full-Heusler Ni2HfSn (Fm-3m): calculated and measured properties

Density: lab: 11.35 g/cm³ (AlCu2Mn type, powder, X-ray density) | calculated: PBE 11.08 g/cm³; r2SCAN 11.4 g/cm³; PBEsol 11.59 g/cm³
Volume: lab: 15.19 Å³/atom (diffraction) | calculated: PBE0 15.11 Å³/atom; LDA 14.41 Å³/atom; optB88-vdW 15.41 Å³/atom; B3LYP 15.68 Å³/atom; r2SCAN 15.09 Å³/atom; RPBE 15.92 Å³/atom; PBEsol 14.89 Å³/atom; HSE06 15.11 Å³/atom; BLYP 16.24 Å³/atom; rSCAN 15.02 Å³/atom; LAK 15.72 Å³/atom; GAM 15.46 Å³/atom; PBE 15.53 Å³/atom; PBE+D3 15.03 Å³/atom
Lattice constant a: lab: 6.237 Å (AlCu2Mn type, powder); 6.24 Å (diffraction) | calculated: PBE0 6.229 Å; r2SCAN+D3 6.197 Å; PBE 6.287 Å; r2SCAN+D4 6.213 Å; r2SCAN+rVV10 6.205 Å; revPBE+D3 6.194 Å; LDA 6.137 Å; B3LYP 6.307 Å; r2SCAN 6.227 Å; PBEsol 6.193 Å; vdW-DF3-opt2 6.234 Å; r2SCAN0 6.197 Å; HSE06 6.23 Å; rVV10 6.315 Å
Band gap: lab: 0 eV (Heusler, a metal, no gap) | calculated: HSE06 0.00 eV; BEEF-vdW 0.00 eV; rSCAN 0.00 eV; GAM 0.00 eV; HISS 0.00 eV; TM 0.00 eV; LDA 0.00 eV; PBEsol 0.00 eV; optB86b-vdW 0.00 eV; PBE 0.00 eV; AM05 0.00 eV; r2SCAN+rVV10 0.00 eV; N12 0.00 eV; r2SCAN 0.00 eV
Debye temperature: lab: 280 K (Heusler) | calculated: PBE 274 K; HSEsol 328 K; vdW-DF2 238 K; r2SCAN+rVV10 302 K; r2SCAN0 323 K; LDA 294 K; HSE06 316.2 K; CHGNet 0.3.0 (machine-learned potential) 125 K; AM05 294 K; r2SCAN 301 K; RPBE 266 K; PBEsol 297.6 K; r2SCANh 317 K; PBE0 309 K